Calculated properties

r2SCAN run on V-Ru-Ir-Ga compound VRuIrGa in #216 finished: magnetic moment = 0.3 μB per atom
N12 run on cobalt silicide (Co5Si) in #38 finished: magnetic moment = 1.0 μB per atom
PBEsol+U run on LaRhBiO6 in P312 finished: magnetic moment = 0.1 μB per atom
PBEsol run on BaSm2O3 in P-3m1, on the lattice of BaLa2O3 finished: magnetic moment = 1.9 μB per atom
r2SCAN run on Mn-Pt compound MnPt3 in #221, in the MnFe3 lattice finished: magnetic moment = 1.1 μB per atom; vs measured: unstrained MnPt3 (Pm-3m): saturation moment per atom = 1.01 μB
HISS run on vanadium iron antimonide (VFeSb) in #194, +3% axial strain in the [1-100] direction (remark: doubtful) finished: magnetic moment = 1.0 μB per atom
PBEsol run on cerium gallium oxide (Ce3GaO) in #221 finished: magnetic moment = 0.3 μB per atom
PBEsol+SOC run on Mn3HgSe2Te2 in #156 (remark: not the ground state) finished: magnetic moment = 1.9 μB per atom
LDA run on EuOH in #166, ε_biax = -4.5% in the (0001) plane finished: magnetic moment = 2.0 μB per atom
optPBE-vdW run on Cs2AlVTe4 in C2 finished: magnetic moment = 0.2 μB per atom
r2SCAN run on Sc3Co2Ga in P4/mmm, -3.6% uniaxial strain along [001], other dimensions held finished: magnetic moment = 0.2 μB per atom
r2SCAN run on Co-Ru-Sn compound Co2RuSn in #225 finished: magnetic moment = 1.3 μB per atom